First-principles data

PBEsol run on tetragonal ThNi2Si2 [I4/mmm] finished: atomic volume = 15.5 A^3/atom; vs measured: volume = 15.87 Å³/atom (diffraction)
PBEsol run on monoclinic Y8As4S3 [C2/m] finished: net magnetic moment μ = 0.00 μ_B/atom
HSE06+D3 run on rhombohedral Rb2Sn2O3 [R-3m] finished: computed minimum direct energy gap = 1.55 eV, computed band gap including spin-orbit coupling = 1.45 eV, mass per unit volume = 4.92 g/cm^3, signed distance to the hull of all other phases (positive above) = -28 meV per atom
HSE06 run on orthorhombic Ca7Ge3N2 [Cmmm] finished: computed E_gap = 0.00 eV
r2SCAN+rVV10 run on tetragonal silver tungsten sulfide [I-42m] finished: computed E_gap = 1.46 eV
LDA run on orthorhombic Ru2Ge3 [Pbcn] finished: computed minimum direct energy gap = 0.40 eV; vs measured: band gap = 0.52 eV (low-temperature, thermal gap)
r2SCANh run on monoclinic Rb16Li8TlAl7H48 [C2/m] finished: computed E_gap = 2.89 eV
r2SCAN, harmonic run on orthorhombic LaGaTe2 [Cmcm] finished: lowest zone-centre optical mode frequency calculated with r2SCAN (negative if imaginary) = 31 cm-1, highest optical phonon frequency at the Gamma point calculated with r2SCAN without LO/TO splitting = 294 cm-1, r2SCAN frequency of the softest cell-doubling mode (imaginary shown as negative) = 19 cm-1, largest imaginary phonon frequency (r2SCAN, given as negative, 0 if none) = 0 cm-1, highest r2SCAN phonon frequency = 296 cm-1, first moment of the normalized r2SCAN phonon density of states = 108 cm-1
r2SCAN+D4 run on Bi4CdTe7 [P-3m1] finished: shear elastic modulus = 16 GPa, E = 40 GPa
r²SCAN run on tetragonal MgPd14Ga [P4/mmm] finished: atomic volume = 14.9 A^3/atom
r²SCAN run on fluorite-type cobalt disilicide [Fm-3m], Li_i center finished: E_b of one added Li atom = 0.14 eV, voltage on addition of one Li atom = 0.14 V, ΔV on adding one Li atom = 5.1 Å^3, net cell magnetic moment change ΔM for one added Li atom = 0.00 Bohr magnetons
r2SCAN+rVV10 run on orthorhombic CsInTe [Pnma] finished: atomic volume = 41.7 A^3/atom
r2SCANh run on tetragonal LiCu15P16N32 [I-4] finished: atomic volume = 9.5 A^3/atom
r²SCAN run on monoclinic Cs3AcF6 [P21/c] finished: E_f = -3.51 eV/atom
r2SCAN+rVV10 run on TaCu [P4/nmm] finished: mass per unit volume = 13.83 g/cm^3, signed distance to the hull of all other phases (positive above) = 60 meV per atom, cohesive energy per atom = 6.18 eV/atom, DOS at E_F = 0.77 per eV per atom
r²SCAN run on shandite Ni3Sn2S2 finished: atomic volume = 16.3 A^3/atom; vs measured: volume = 16.25 Å³/atom (diffraction)
r2SCAN+rVV10 run on orthorhombic Pr3CuSi3 [Imm2] finished: shear elastic modulus = 52 GPa, E = 130 GPa
r²SCAN run on cubic lithium tetracyanoborate [P-43m] finished: atomic volume = 16.6 A^3/atom
band alignment (HSE06, as a correction to r2SCAN+rVV10) run on tetragonal strontium copper tellurate [I4/m], (1 1 2) face (remark: a learned potential puts a cut that couldn't be used 0.10 J/m² lower) finished: minimum band offset relative to InP (HSE06) = -0.27 eV, hybrid-functional (HSE06) hole barrier ΔE_v from InP for the most stable surface = 1.97 eV, HSE06 conduction band offset relative to InP for the most stable surface = -0.27 eV
r²SCAN run on tetragonal MnPd5Si [P4/mmm] finished: bulk modulus K = 167 GPa
r²SCAN run on monoclinic Y3NiRh [P21/m], (1 0 2) face, non-spin-polarized (remark: perhaps lowered by a distortion) finished: E_surf = 1.06 J m-2
r²SCAN run on Mg7Ag12Ga [R3m], (0001) surface finished: E_surf = 1.00 J m-2
r2SCAN+rVV10 run on BaZnOTe [Cmcm] finished: E_f = -1.82 eV/atom
r2SCAN+U run on grattarolaite (Fe3O3(PO4)), (11-20) face finished: ionization energy = 7.27 eV
PBEsol run on orthorhombic Ti3CuO [Cmcm], (1 3 0) face finished: E_vac − E_F = 3.87 eV
r2SCANh run on monoclinic Hg12Cd11BeO24 [C2/m] finished: atomic volume = 15.2 A^3/atom
r2SCAN+D4 run on triclinic Ag3CuTa8F48 [P-1] finished: mass per unit volume = 5.32 g/cm^3, signed distance to the hull of all other phases (positive above) = 1 meV per atom
HSE06 run on cubic scandium oxide finished: computed E_gap = 5.70 eV; vs measured: band gap = 6.0 eV (approximate)
r²SCAN run on ErZnAsO [P4/nmm], (102) surface (remark: 4f levels left out) finished: ionization energy = 3.88 eV
r²SCAN run on Th2Cu [I4/mcm] finished: atomic volume = 25.5 A^3/atom; vs measured: volume = 26.00 Å³/atom (diffraction)
r2SCAN+rVV10 run on chalcopyrite copper indium diselenide finished: mass per unit volume = 5.76 g/cm^3, signed distance to the hull of all other phases (positive above) = -33 meV per atom, cohesive energy per atom = 3.57 eV/atom; vs measured: density = 5.77 g/cm³ (chalcopyrite), cohesive energy = 3.239 eV per atom (mass spectrometry)
DD-r2SCANH with spin-orbit coupling run on orthorhombic AgCdInSe3 [C2221] finished: computed E_gap = 1.18 eV